First-principles data

PBE run on orthorhombic C4GePb4Sn (Imm2) (remark: doubtful: it includes the strain energy of another functional's geometry) finished: formation enthalpy = 1.2 eV/atom
PBE run on Co9Zn2In (I4mm) finished: formation enthalpy = 0.1 eV/atom
LDA run on rhombohedral CaP2Zr (R-3m) finished: formation enthalpy = -1.4 eV/atom
vdW-DF-cx run on Cd5Zn3SSe7 (R3m) finished: formation enthalpy = -0.6 eV/atom
PBE run on trigonal CNSn2Ti4 (P-3m1) (remark: doubtful: it includes the strain energy of another functional's geometry) finished: formation enthalpy = -0.9 eV/atom
PBEsol run on monoclinic CSi (Cm) finished: formation enthalpy = 0.6 eV/atom [observed: CSi (3C, F-43m): formation enthalpy -62.7 kJ/mol (298 K)]
PBEsol run on MgInB2C2 (Pmm2) finished: formation enthalpy = 0.3 eV/atom
PBE run on tetragonal H6Li2PbSr (P4/mmm) finished: formation enthalpy = -0.2 eV/atom
PBE run on cubic spinel CdIn2O4 (remark: doubtful: it includes the strain energy of another functional's geometry) finished: formation enthalpy = -1.4 eV/atom
PET-OMat-S (machine-learned potential) run on hexagonal Co6MoNb (P-6m2) finished: formation enthalpy = -0.1 eV/atom
WC run on rhombohedral HfO6Pb2Ti (R3m) finished: formation enthalpy = -2.6 eV/atom
PBE run on VFe2Al (Fm-3m) finished: formation enthalpy = -0.4 eV/atom
PET-OMAD-S (machine-learned potential) run on BaZrTe3 (Pnma) finished: formation enthalpy = -1.2 eV/atom
r2SCAN run on tetragonal BaS6SnTi2 (P4/mmm) (remark: doubtful: it includes the strain energy of another functional's geometry) finished: formation enthalpy = -1.3 eV/atom
PET-OMAD-S (machine-learned potential) run on orthorhombic Al3SiTi4 (Cmmm) finished: formation enthalpy = -0.5 eV/atom
SevenNet-l3i5+D3(BJ) (machine-learned potential) run on monoclinic CLi2O3 (C2/m) finished: formation enthalpy = -1.9 eV/atom [observed: CLi2O3 (C2/c): formation enthalpy -1200 kJ/mol (thermochemical compilation)]
PBE+D3(BJ) run on WTaS3Te (P3m1) finished: formation enthalpy = -0.8 eV/atom
r²SCAN+rVV10 run on monoclinic GeO4Sn (Cc) (remark: doubtful: it includes the strain energy of another functional's geometry) finished: formation enthalpy = -1.6 eV/atom
MACE-MPA-0 (machine-learned potential) run on monoclinic Cu2GaInO4 (P2/m) finished: formation enthalpy = -1.3 eV/atom
PET-MAD-S 1.6+D3(BJ) (machine-learned potential) run on monoclinic Bi2Sb2Se3Te3 (Pm) finished: formation enthalpy = -0.3 eV/atom
MACE-MPA-0 (machine-learned potential) run on monoclinic Ge2N4Si (P2_1/m) finished: formation enthalpy = -0.5 eV/atom
vdW-DF2 run on Sr2InVS6 (Pmm2) (remark: doubtful: it includes the strain energy of another functional's geometry) finished: formation enthalpy = -1.4 eV/atom
SCAN run on trigonal C2SiTi (P3m1) finished: formation enthalpy = -0.2 eV/atom
PBEsol run on HfZr3N4 (R-3m) finished: formation enthalpy = -2.0 eV/atom